DFT results

According to vdW-DF2, Ti3VB4 (space group Pm) (+2% biaxial strain in the (001) plane) has a density of states within about 0.2 eV of the Fermi level of 0.560 states/eV per atom, an energy relative to the unstrained cell of 12.24 meV/atom and a mean in-plane stress, positive in tension of 8.333 GPa.
According to PBE+D3(BJ)+U, Sr2CuO2Br2 (space group I4/mmm) has a density of states within about 0.2 eV of the Fermi level of 0.125 states/eV per atom.
According to LDA, TaMoS3Se (space group P3m1) (+1% uniaxial strain along [1-100]) has a density of states within about 0.2 eV of the Fermi level of 0.437 states/eV per atom, an energy relative to the unstrained cell of 1.041 meV/atom and a uniaxial stress, positive in tension of 1.858 GPa.
At the PBE level, Ta5C2N3 (space group R-3m) shows a density of states within about 0.2 eV of the Fermi level of 0.387 states/eV per atom.
According to PBEsol, KTiOSe (space group Pmm2) (+0.75% (100) biaxial strain) has a density of states within about 0.2 eV of the Fermi level of 0.539 states/eV per atom, a mean Fermi velocity of 1.993 10⁵ m/s, a spin polarisation near the Fermi level of 95.48 %, a largest spin moment on one atom of 0.572 μB, an energy relative to the unstrained cell of 0.599 meV/atom and a mean in-plane stress, positive in tension of 0.723 GPa.
At the LDA level, the Fe-Co-Pt-Ni compound Fe5Co2Pt2Ni (space group P4/mmm) shows a density of states within about 0.2 eV of the Fermi level of 0.851 states/eV per atom, a spin polarisation near the Fermi level of -55.46 % and a largest spin moment on one atom of 2.687 μB.
According to PBE, Ge3C (space group C2/m) (-1% biaxial strain in the (010) plane) has a density of states within about 0.2 eV of the Fermi level of 0.069 states/eV per atom, an energy relative to the unstrained cell of 2.208 meV/atom and a mean in-plane stress, positive in tension of -2.098 GPa.
According to PBE, Fe5CoNi4 (space group P2/m) has a density of states within about 0.2 eV of the Fermi level of 0.726 states/eV per atom, a spin polarisation near the Fermi level of -45.99 % and a largest spin moment on one atom of 2.631 μB.
At the PW91 level, AuIn4 (space group I4/mmm) (on the lattice of CuIn4) shows a density of states within about 0.2 eV of the Fermi level of 0.398 states/eV per atom.
At the PBEsol level, Sc2B2SbP3 (space group Fmm2) shows a density of states within about 0.2 eV of the Fermi level of 0.614 states/eV per atom.
According to PBEsol, Ni has a density of states within about 0.2 eV of the Fermi level of 1.722 states/eV per atom, a mean Fermi velocity of 2.776 10⁵ m/s, a spin polarisation near the Fermi level of -79.22 % and a largest spin moment on one atom of 0.658 μB. As measured, it has an ordered moment of 0.6 μB (for Ni, reduced to saturation at 0 K).
At the LDA level, B2 YRh (space group Pm-3m) (remark: doubtful) shows a density of states within about 0.2 eV of the Fermi level of 0.517 states/eV per atom and a mean Fermi velocity of 4.880 10⁵ m/s.
At the r²SCAN+rVV10 level, the Lu-La-Fe compound LuLaFe4 (space group F-43m) shows a density of states within about 0.2 eV of the Fermi level of 0.707 states/eV per atom, a spin polarisation near the Fermi level of -77.96 % and a largest spin moment on one atom of 2.431 μB.
According to RPBE, the Ni-Al compound NiAl2 (space group Immm) (biaxially strained by -2.4% in the (001) plane, cell otherwise fixed) has a density of states within about 0.2 eV of the Fermi level of 0.281 states/eV per atom, a mean Fermi velocity of 7.405 10⁵ m/s, an energy relative to the unstrained cell of 13.49 meV/atom and a mean in-plane stress, positive in tension of -6.548 GPa.
At the PBEsol level, C15 YIr2 (space group Fd-3m) (-0.5% biaxial strain in the (001) plane) shows a density of states within about 0.2 eV of the Fermi level of 0.603 states/eV per atom, an energy relative to the unstrained cell of 0.856 meV/atom and a mean in-plane stress, positive in tension of -1.582 GPa.
According to PBE, SrCaFe2O4 (space group I4/mmm) has a density of states within about 0.2 eV of the Fermi level of 0.447 states/eV per atom, a spin polarisation near the Fermi level of -69.64 % and a largest spin moment on one atom of 2.738 μB.
At the PBEsol level, BaSrRu2O6 (barium strontium ruthenium oxide) (space group Amm2) shows a density of states within about 0.2 eV of the Fermi level of 0.656 states/eV per atom and a largest spin moment on one atom of 0.000 μB.
According to PBE+D3(BJ)+SOC, Ag7In3 (space group P3m1) (-2.25% biaxial strain in the (0001) plane) has a density of states within about 0.2 eV of the Fermi level of 0.320 states/eV per atom.
According to vdW-DF-cx, HfTa2C2Si (space group P-3m1) has a density of states within about 0.2 eV of the Fermi level of 0.590 states/eV per atom.
According to SCAN, Mo2GeC (space group P-4m2) has a density of states within about 0.2 eV of the Fermi level of 0.594 states/eV per atom and a mean Fermi velocity of 3.955 10⁵ m/s.
According to PBEsol, Hg2ZnSe2Te (space group Immm) (lattice fixed to that of Cd2ZnSe2Te) has a density of states within about 0.2 eV of the Fermi level of 0.454 states/eV per atom.
According to PBE, a sheet of TaVNb2S8 has a density of states within about 0.2 eV of the Fermi level of 0.561 states/eV per atom and a largest spin moment on one atom of 1.215 μB.
According to PBE, hexagonal PtPb has a density of states within about 0.2 eV of the Fermi level of 0.524 states/eV per atom and a mean Fermi velocity of 7.435 10⁵ m/s.
According to GFN1-xTB (tight binding), PbSi3C2Ge2 (space group Cm) (+1% (001) biaxial strain) has a density of states within about 0.2 eV of the Fermi level of 0.195 states/eV per atom.